Calculated properties

Crystal; Space group; Case; Method; Result; experiment
CsAgI2; Cmc21; -; r2SCAN meta-GGA; atomic volume 42.2 Å^3/atom; -
Cs₃Te; #121; -; r2SCAN+rVV10; formation enthalpy -0.85 eV atom⁻¹; -
Sc2AlSi3; Amm2; -; DFT (PBEsol); magnetic moment 0.00 μB/atom; -
BaZrCl₆; #148; -; DFT (PBEsol); magnetic moment 0.00 μB/atom; -
Zr₄PSBr₄; #6; -; vdW-DF3-opt2; atomic volume 22.9 Å^3/atom; -
In3PS2; P3m1; gap: HSE06, wavelength: 589, thickness: 500; HSE06 (with PBE's spin-orbit coupling added); computed offset of the smallest direct gap above the band gap in the presence of spin-orbit interaction 0.00 eV; -
BaIr₂P₂; #139; -; DFT (PBEsol); magnetic moment 0.00 μB/atom; -
monoclinic Ag₂CO₃; -; -; HSE06 hybrid DFT; atomic volume 13.7 Å^3/atom; volume = 12.57 Å³/atom (diffraction)
ZrBeSi; #194; -; r2SCAN+rVV10; "volumetric mass density 4.91 g cm⁻³; energy relative to the most stable decomposition products -104 meV/atom; E_coh 5.69 eV atom⁻¹; density of states at the Fermi level 0.14 per eV per atom"; density = 4.95 g/cm³ (filled NiAs type, X-ray diffraction)
Li₃AgCr₂O₈; #12; -; r2SCAN meta-GGA; formation enthalpy -1.87 eV atom⁻¹; -
Tl₂CdHfSe₄; #15; -; r2SCAN+rVV10; atomic volume 26.3 Å^3/atom; -
TlPbTe₂Cl₂; #99; -; r2SCAN+rVV10; magnetic moment 0.00 μB/atom; -
Sc₂B₂N; #166; -; r2SCAN meta-GGA; magnetic moment 0.00 μB/atom; -
Ba2Al2I; P63/mmc; -; r2SCAN+rVV10; formation enthalpy -0.91 eV atom⁻¹; -
RbKAsP₂; #69; -; r2SCAN+rVV10; atomic volume 30.8 Å^3/atom; -
Cs2PoBr6; Fm-3m; -; HSE06 hybrid DFT; computed min. direct gap 3.44 eV; -